{"formula": "orthorhombic ScCoSn4", "sg": "Fmmm", "case": "Rh-on-Co substitution, 1-in-4 replacement", "xc": "WC", "remark": "doubtful: it includes the strain energy of another functional's geometry", "ΔE_sub [eV]": -1.15}
{"formula": "WMo2VSe8", "sg": "P3m1", "case": "neutral Se interstitial, 36-atom cell", "xc": "HSE06", "density of electronic states g(E) within roughly 0.4 eV on either side of the Fermi level [states/eV per atom]": 0.068, "spin polarization ratio near the Fermi energy [%]": 27.27, "total magnetic moment per cell [Bohr magnetons]": 3.048, "largest local spin magnetic moment μ_spin [Bohr magnetons]": 1.269}
{"formula": "triclinic Pb7S2Se3Te2", "sg": "P-1", "case": "O-on-Se substitution (site 1 of 2), 1-in-6 replacement", "xc": "MACE-MPA-0 (machine-learned potential)", "ΔE_sub [eV]": -0.71}
{"formula": "cubic VMo", "sg": "Fd-3m", "case": "(001) facet, 10.6 Å slab", "xc": "GGA-PBEsol", "density of electronic states g(E) within roughly 0.2 eV on either side of the Fermi level [states/eV per atom]": 0.998, "spin polarization ratio near the Fermi energy [%]": 19.03, "largest local spin magnetic moment μ_spin [Bohr magnetons]": 1.535}
{"formula": "orthorhombic Ti3Ir2NiIn2Al", "sg": "Amm2", "xc": "r2SCAN+rVV10", "density of electronic states g(E) within roughly 0.2 eV on either side of the Fermi level [states/eV per atom]": 0.267}
{"formula": "monoclinic AuCNS", "sg": "C2/c", "xc": "AM05", "remark": "doubtful: it includes the strain energy of another functional's geometry", "ΔHf [eV per atom]": 0.41}
{"formula": "rhombohedral FeZnSn2O6", "sg": "R3", "case": "neutral O vacancy (site 1 of 2), 40-site supercell, all Δμ = 0 relative to the elemental phases", "xc": "BEEF-vdW", "remark": "doubtful: it includes the strain energy of another functional's geometry", "defect formation enthalpy ΔHf [eV]": 3.33}
{"formula": "Sc4In3AlN8", "sg": "Pmm2", "xc": "r²SCAN", "computed maximum gap around the Fermi energy [eV]": 0.741, "computed E_gap (HOMO-LUMO) [eV]": 0.741}
{"formula": "tetragonal CuMnTe2", "sg": "P-4m2", "xc": "MACE-MPA-0 (machine-learned potential)", "ΔHf [eV per atom]": -0.14}
{"formula": "tetragonal BaNb4O6", "sg": "P4/mmm", "case": "B-on-O substitution (6-fold site), 1-in-24 replacement", "xc": "r²SCAN", "density of electronic states g(E) within roughly 0.4 eV on either side of the Fermi level [states/eV per atom]": 0.234}
{"formula": "orthorhombic Ta2Ru5As", "sg": "Pbam", "case": "Nb-on-Ta substitution, 1-in-8 replacement", "xc": "r²SCAN", "cell parameter a [angstrom]": 5.422, "b [angstrom]": 10.62, "unit cell dimension c [angstrom]": 4.040, "average of the 12 shortest interatomic distances from the doping site [angstrom]": 2.771, "relative change in mean atomic volume [%]": 0.012}
{"formula": "orthorhombic In2Al5Sb7", "sg": "Imm2", "case": "Ge-on-Sb substitution (site 1 of 4), 1-in-14 replacement", "xc": "r²SCAN", "cell parameter a [angstrom]": 4.406, "b [angstrom]": 31.00, "unit cell dimension c [angstrom]": 6.252, "average of the 4 shortest interatomic distances from the doping site [angstrom]": 2.546, "relative change in mean atomic volume [%]": -1.481}
{"formula": "tetragonal RuCo2Ni3Al6", "sg": "I4mm", "case": "neutral antisite Co on the Ni sublattice (site 3 of 3), 24-site supercell, all Δμ = 0 relative to the elemental phases", "xc": "HSE06", "remark": "doubtful: it includes the strain energy of another functional's geometry", "defect formation enthalpy ΔHf [eV]": 0.63}
{"formula": "Zr2Ti4CrN7", "sg": "I4/mmm", "case": "Mn substituting for Ti (site 1 of 2), 12.5% Mn", "xc": "GGA-PBEsol", "remark": "not the ground state", "density of electronic states g(E) within roughly 0.4 eV on either side of the Fermi level [states/eV per atom]": 0.415, "spin polarization ratio near the Fermi energy [%]": -3.58, "total magnetic moment per cell [Bohr magnetons]": 7.252, "largest local spin magnetic moment μ_spin [Bohr magnetons]": 2.749}
{"formula": "TaCo6Ge6", "sg": "P6/mmm", "xc": "PET-OMat-S (machine-learned potential)", "polycrystalline shear modulus in the Voigt-Reuss-Hill approximation [GPa]": 93.85, "Hill-averaged Young's modulus [GPa]": 239.1, "C11 [GPa]": 286.4, "C12 [GPa]": 99.58, "C13 [GPa]": 104.9, "C33 [GPa]": 415.8}
{"formula": "Co3PdN", "sg": "Pm-3m", "xc": "HSE06", "density of electronic states g(E) within roughly 0.4 eV on either side of the Fermi level [states/eV per atom]": 0.163, "spin polarization ratio near the Fermi energy [%]": -69.79, "largest local spin magnetic moment μ_spin [Bohr magnetons]": 2.032, "expt.": "Co3PdN (Pm-3m): ordered moment 1.2 μB (film, for Co, magnetometry)"}
{"formula": "rhombohedral Fe2Ni5", "sg": "R-3m", "xc": "optB88-vdW", "density of electronic states g(E) within roughly 0.4 eV on either side of the Fermi level [states/eV per atom]": 1.308, "spin polarization ratio near the Fermi energy [%]": -40.76, "largest local spin magnetic moment μ_spin [Bohr magnetons]": 2.330}
{"formula": "rhombohedral MgLaAu4Zn2", "sg": "R-3m", "case": "Li-on-Mg substitution, 1-in-4 replacement", "xc": "r²SCAN", "density of electronic states g(E) within roughly 0.4 eV on either side of the Fermi level [states/eV per atom]": 0.398}
{"formula": "tetragonal Zr2WGe2", "sg": "P4/mbm", "xc": "GGA-PBEsol", "volume per atom [Å3/atom]": 17.4}
{"formula": "monoclinic Hf2VS4Te2", "sg": "C2/m", "case": "two-dimensional crystal, 2L", "xc": "rVV10", "cleavage energy [J m⁻²]": 0.34}
{"formula": "orthorhombic iron monoboride", "sg": "Cmcm", "case": "(100) facet, 7.1 Å slab", "xc": "PBEsol+DMFT", "computed VBM–CBM gap [eV]": 0.00, "expt.": "bulk FeB (Pnma): band gap 0 eV (a metal, no gap)"}
{"formula": "tetragonal MgMo4Ir5", "sg": "P4/mmm", "xc": "GGA-PBEsol", "incompressibility [GPa]": 274}
{"formula": "Pt2Sn3", "sg": "R-3c", "case": "(10-11) surface, 11.1 Å film", "xc": "mBEEF", "work function [eV]": 4.55}
{"formula": "trigonal Fr3TeSe", "sg": "P3", "case": "neutral Te vacancy (site 2 of 2), 30-site supercell, all Δμ = 0 relative to the elemental phases", "xc": "r²SCAN", "remark": "doubtful", "defect formation enthalpy ΔHf [eV]": 3.33}